Measurements on Ba(SCN)2 (C2/c) find a volume of 21.29 Å³/atom (diffraction). With r2SCAN+rVV10, we obtain for Ba(SCN)2 [C2/c, monoclinic] a mean atomic volume of 20.8 Å³ per atom.
Calculations on BaSrZrSnO6 [P4/nmm] with r2SCAN+rVV10 yield a shear modulus μ of 102 GPa and a Young's modulus of 255 GPa.
With r2SCAN+rVV10, we obtain for a (11-23)-oriented surface of hR24-WB3 [R-3m, rhombohedral] a work function φ of 4.94 eV.
With r²SCAN, we obtain for CaZr(BO3)2 [R-3] a total magnetic moment per atom of 0.00 μ_B/atom.